Computed values

formula, space group, case, functional, result, expt.
Lu2InN3, P-3m1, -, r²SCAN, D_calc 10.72 g/cm3; signed distance to the hull of all other phases (positive above) 63 meV per atom; cohesive energy E_c 5.59 eV atom⁻¹, -
MnU2O6, P42/mnm, -, GGA-PBEsol, calculated electronic band gap 0.19 eV, -
Cr2SiO4, Fddd, -, PBE+U, atomic volume 11.6 Å³/atom, volume 10.89 Å³/atom (diffraction)
MoTaO4, I41md, -, r²SCAN+U, atomic volume 12.0 Å³/atom, -
MnZnSe2, Pmc21, -, r²SCAN+rVV10, "maximum magnetic moment on an individual atom 4.22 Bohr magnetons; μ_0M_s 0.00 T; lowest energy among non-FM spin configurations, referenced to FM -88 meV per magnetic atom", -
RhRbOF4, C2/m, -, r²SCAN+rVV10, D_calc 4.68 g/cm3; cohesive energy E_c 3.79 eV atom⁻¹, -
SnTi2BaO6, P4mm, -, r²SCAN, magnetization M 0.00 μ_B/atom, -
NaBS2O8, P222, -, r²SCAN, magnetization M 0.00 μ_B/atom, -
GeICl, P3m1, -, r²SCAN+D4, calculated smallest direct bandgap minus fundamental bandgap of an isolated layer 0.35 eV; single-layer E_vac − E_VBM (E_vac − E_F for a metal) 6.69 eV; vacuum level offset ΔE_vac between the two sides of an isolated layer 0.71 eV; calculated bandgap difference ΔE_g (isolated layer minus bulk crystal) 0.24 eV; isolated-layer net areal moment density m/A 0 μB per nm², -
YNaTeSe, P3m1, -, r²SCAN+rVV10, K 39 GPa; shear modulus μ 21 GPa; tensile modulus 54 GPa, -
Cs2As3, Fmmm, -, GGA-PBE, D_calc 3.88 g/cm3; signed distance to the hull of all other phases (positive above) -36 meV per atom; cohesive energy E_c 2.53 eV atom⁻¹, -
CdPbCs2F6, Fm-3m, -, GGA-PBE, atomic volume 21.1 Å³/atom, -
HgO, R-3c, -, HSE, calculated electronic band gap 2.10 eV, "HgO (montroydite, Pnma): band gap 1.9 eV"
ZrHfO4, Pc, -, r²SCAN, magnetization M 0.00 μ_B/atom, -
orthorhombic CuGeO3, -, kelvin: 600, "PBEsol+DMFT on the frontier bands at 600 K, paramagnetic", "E_g from paramagnetic frontier-band DMFT 3.3 eV; long-time local moment m_z (frontier-band DMFT, PM phase) 1 Bohr magnetons; instantaneous on-site magnetic moment along a single axis from dynamical mean-field theory applied to the frontier bands 1 Bohr magnetons", "CuGeO3 (Pmma): optical gap 3.5 eV (roughly, at an unstated temperature, from the absorption edge)"
AuBa5Sb3, P63/mcm, -, r²SCAN, D_calc 5.83 g/cm3; signed distance to the hull of all other phases (positive above) -17 meV per atom; cohesive energy E_c 3.60 eV atom⁻¹, -